1. Fe, (001) film, about 14 Å thick, with Cu for the outermost Fe: PBEsol (remark: doubtful) density of states within about 0.2 eV of the Fermi level 1.220 states/eV per atom, spin polarisation near the Fermi level -26.32 %, largest spin moment on one atom 1.878 μB
2. AuAg, (11-20) film, about 9 Å thick ({110} on the underlying cubic axes), with Li for the outermost Ag: PBE density of states within about 0.2 eV of the Fermi level 0.323 states/eV per atom
3. WMoSi4 (Cmmm), (100) surface, 11.2 Å film: PBE density of states within about 0.2 eV of the Fermi level 0.406 states/eV per atom
4. Ti₄NbRu₅(101) surface (P4/m), d_slab = 8.4 Å: PBEsol density of states within about 0.2 eV of the Fermi level 0.780 states/eV per atom
5. Hf₂Zr₂AuCu (C2/m): PBE density of states within about 0.2 eV of the Fermi level 0.553 states/eV per atom
6. CoCuAl₂ (P4/mmm): LDA density of states within about 0.2 eV of the Fermi level 0.500 states/eV per atom, mean Fermi velocity 4.425 10⁵ m/s, largest spin moment on one atom 0.000 μB
7. CoNi2Si6 (Immm), (100) surface, 3.8 Å film: PBEsol (remark: doubtful) density of states within about 0.2 eV of the Fermi level 0.290 states/eV per atom
8. 3R-CaSi2 (R-3m), (10-11) surface, 12.9 Å film: PBE density of states within about 0.2 eV of the Fermi level 0.413 states/eV per atom
9. CoAu₃Cu₂Sn₆(10-10) surface (P-3m1), d_slab = 3.6 Å: r2SCAN density of states within about 0.2 eV of the Fermi level 0.559 states/eV per atom
10. AlCu (P-6m2): revPBE density of states within about 0.2 eV of the Fermi level 0.241 states/eV per atom, mean Fermi velocity 8.226 10⁵ m/s
11. marcasite FeTe2 (Pnnm), (010) surface, 6.2 Å film: PW91 (remark: doubtful) density of states within about 0.2 eV of the Fermi level 0.751 states/eV per atom
12. fct iron platinum: PBE density of states within about 0.2 eV of the Fermi level 0.628 states/eV per atom, mean Fermi velocity 5.261 10⁵ m/s, spin polarisation near the Fermi level -36.49 %, largest spin moment on one atom 2.855 μB; vs experiment: ordered moment 2.8 μB (for Fe, by neutron diffraction, on a bulk sample)
13. millerite (nickel sulphide) (R3m), (11-20) surface, d_slab = 18.8 Å: PBE density of states within about 0.2 eV of the Fermi level 0.516 states/eV per atom
14. C49 zirconium disilicide(001) surface, d_slab = 5.5 Å: PBE density of states within about 0.2 eV of the Fermi level 0.519 states/eV per atom
15. InTe, (001) film, about 9 Å thick, with Ga for the outermost In: PBE density of states within about 0.2 eV of the Fermi level 0.532 states/eV per atom
16. L21 Ni₂MgSn: r2SCAN density of states within about 0.2 eV of the Fermi level 0.481 states/eV per atom, mean Fermi velocity 6.695 10⁵ m/s
17. Au2Cu2InSn (I4mm), (100) surface, 8.0 Å film: PBE density of states within about 0.2 eV of the Fermi level 0.364 states/eV per atom
18. MnSnGe (P4/nmm): PBE (remark: not the ground state) density of states within about 0.2 eV of the Fermi level 0.727 states/eV per atom, spin polarisation near the Fermi level -35.57 %, largest spin moment on one atom 2.790 μB
19. fluorite-type nickel disilicide: LDA (VWN) density of states within about 0.2 eV of the Fermi level 0.303 states/eV per atom, mean Fermi velocity 6.996 10⁵ m/s
20. MoRuN₂(11-20) surface (P6₃/mmc), d_slab = 7.2 Å: PW91 density of states within about 0.2 eV of the Fermi level 0.577 states/eV per atom
21. bcc molybdenum(110) surface, d_slab = 15.5 Å: PBEsol density of states within about 0.2 eV of the Fermi level 0.732 states/eV per atom
22. lithium iron arsenide (P4/nmm): vdW-DF-C09 density of states within about 0.2 eV of the Fermi level 0.597 states/eV per atom, spin polarisation near the Fermi level -41.61 %, largest spin moment on one atom 0.331 μB
23. CuO (P42/mmc), (101) surface, 10.1 Å film: r2SCAN density of states within about 0.2 eV of the Fermi level 0.570 states/eV per atom
24. NbW₃C₄(100) surface (Imm2), d_slab = 7.4 Å: PBE density of states within about 0.2 eV of the Fermi level 0.573 states/eV per atom